Calculated properties

We ran r2SCAN+U on alpha-manganese(II) molybdate and found that its largest local moment is 4.16 μ_B, its magnetisation μ<sub>0M</sub> is 0.00 T and its energy of the lowest non-ferromagnetic order relative to the ferromagnetic state is -4 meV per magnetic atom.
We ran r²SCAN on Gd<sub>2</sub>Ru<sub>2</sub>In in P4/mbm and found that its largest local moment is 7.11 μ_B, its magnetisation μ<sub>0M</sub> is 1.52 T, its absolute spin polarisation at the Fermi level is 49 % and its energy of the lowest non-ferromagnetic order relative to the ferromagnetic state is 13 meV per magnetic atom.
We ran HSE on NiTa2O6 in P42/mnm and found that its largest local moment is 1.73 μ_B, its magnetisation μ<sub>0M</sub> is 0.00 T and its energy of the lowest non-ferromagnetic order relative to the ferromagnetic state is -3 meV per magnetic atom. Experiment gives it an ordered moment of 1.93 μB (tri-rutile, for Ni, 2 K, neutron powder diffraction).
When Sr7In3O2 in Cmmm is calculated with r²SCAN (remark: the magnetic order is undecided), the largest local moment is 0.10 μ_B, the magnetisation μ<sub>0M</sub> is 0.01 T and the absolute spin polarisation at the Fermi level is 12 %.
When Magnéli phase V<sub>5</sub>O<sub>9</sub> in P-1 is calculated with r²SCAN, the largest local moment is 1.29 μ_B, the magnetisation μ<sub>0M</sub> is 0.58 T, the absolute spin polarisation at the Fermi level is 100 % and the energy of the lowest non-ferromagnetic order relative to the ferromagnetic state is 18 meV per magnetic atom.
When Co<sub>4</sub>Ta<sub>2</sub>O<sub>9</sub> in P-3c1 is calculated with r²SCAN, the largest local moment is 2.55 μ_B, the magnetisation μ<sub>0M</sub> is 0.00 T and the energy of the lowest non-ferromagnetic order relative to the ferromagnetic state is -1 meV per magnetic atom. As measured, it has an ordered moment of 2.04 μB (single crystal, for Co, single-crystal neutron diffraction at 15 K).
We ran r2SCAN+rVV10 on Mg<sub>3</sub>Hg<sub>12</sub>VSe<sub>16</sub> in R3m (remark: the magnetic order is undecided) and found that its largest local moment is 2.14 μ_B, its magnetisation μ<sub>0M</sub> is 0.00 T, its absolute spin polarisation at the Fermi level is 0.00 % and its energy of the lowest non-ferromagnetic order relative to the ferromagnetic state is -3 meV per magnetic atom.
We ran r²SCAN on FeAlGe in I4mm and found that its largest local moment is 1.55 μ_B, its magnetisation μ<sub>0M</sub> is 0.00 T, its absolute spin polarisation at the Fermi level is 0.00 % and its energy of the lowest non-ferromagnetic order relative to the ferromagnetic state is -16 meV per magnetic atom.
We ran r2SCAN+U on LuWO4 in Cmmm and found that its largest local moment is 0.44 μ_B, its magnetisation μ<sub>0M</sub> is 0.00 T and its energy of the lowest non-ferromagnetic order relative to the ferromagnetic state is -1 meV per magnetic atom.
We ran r²SCAN on YSc<sub>2</sub>Sn in Cmcm and found that its largest local moment is 0.30 μ_B, its magnetisation μ<sub>0M</sub> is 0.00 T, its absolute spin polarisation at the Fermi level is 0.00 % and its energy of the lowest non-ferromagnetic order relative to the ferromagnetic state is -16 meV per magnetic atom.
We ran r2SCAN+U on Y<sub>2</sub>MoO<sub>5</sub> in Pnma (remark: the magnetic order is undecided) and found that its largest local moment is 1.19 μ_B, its magnetisation μ<sub>0M</sub> is 0.26 T and its energy of the lowest non-ferromagnetic order relative to the ferromagnetic state is -1 meV per magnetic atom.
When Cu<sub>18</sub>MgSc<sub>17</sub>O<sub>36</sub> in P-3m1 is calculated with r2SCANh, the largest local moment is 0.09 μ_B and the magnetisation μ<sub>0M</sub> is 0.01 T.
We ran PBE0 on Sr<sub>24</sub>Ca<sub>7</sub>PdO<sub>32</sub> in R3m (remark: the magnetic order is undecided) and found that its largest local moment is 1.17 μ_B and its magnetisation μ<sub>0M</sub> is 0.02 T.
When MnIrSi in Pnma is calculated with r²SCAN, the largest local moment is 3.86 μ_B, the magnetisation μ<sub>0M</sub> is 0.00 T, the absolute spin polarisation at the Fermi level is 0.00 % and the energy of the lowest non-ferromagnetic order relative to the ferromagnetic state is -24 meV per magnetic atom. Experimentally, it has an ordered moment of 3.8 μB (for Mn, non-collinear cycloidal magnetic structure, neutron scattering).
When Pa<sub>3</sub>Mn<sub>2</sub>Al<sub>3</sub> in Cmcm is calculated with r²SCAN, the largest local moment is 3.33 μ_B, the magnetisation μ<sub>0M</sub> is 0.28 T, the absolute spin polarisation at the Fermi level is 42 % and the energy of the lowest non-ferromagnetic order relative to the ferromagnetic state is 4 meV per magnetic atom.
When LiVSiO<sub>4</sub> in Pnma is calculated with r2SCAN+U (remark: the magnetic order is undecided), the largest local moment is 1.56 μ_B, the magnetisation μ<sub>0M</sub> is 0.34 T and the energy of the lowest non-ferromagnetic order relative to the ferromagnetic state is 0.0 meV per magnetic atom.